MnP-type FeP (Pnma) by DFT (PBEsol) (remark: not the ground state) → lattice parameter along the a axis 5.096 Å, unit cell dimension b 3.007 Å, c lattice constant 5.699 Å, ρ_calc 6.603 g cm⁻³, average nearest-neighbor distance 2.202 Å, shortest interatomic distance 2.202 Å; vs lab value: a = 5.197, b = 3.099, c = 5.794 Å (orthorhombic MnP-type, 300 K, Pnma setting, diffraction, on the paper's own axes), density = 6.24 g/cm³ (X-ray)
MnFeNi2 (Pmmm, No. 47) by DFT (PBEsol) (remark: not the ground state) → lattice parameter along the a axis 2.442 Å, unit cell dimension b 3.550 Å, c lattice constant 4.901 Å, ρ_calc 8.916 g cm⁻³, average nearest-neighbor distance 2.442 Å, shortest interatomic distance 2.442 Å
ordered Ge0.75Si0.25O2 (P2/m, No. 10) by DFT (PBE) → lattice parameter along the a axis 4.421 Å, unit cell dimension b 2.853 Å, c lattice constant 8.867 Å, conventional unit-cell parameter β 90.40 degrees
ordered W0.5Mo0.5O3 (P4/nmm, No. 129), Ta_{Mo}, substitution level 1/4 by DFT (r2SCAN) → lattice parameter along the a axis 5.328 Å, c lattice constant 8.003 Å, ⟨d⟩ from the doped site to its 5 NNs 1.926 Å, change in average atomic volume 0.840 %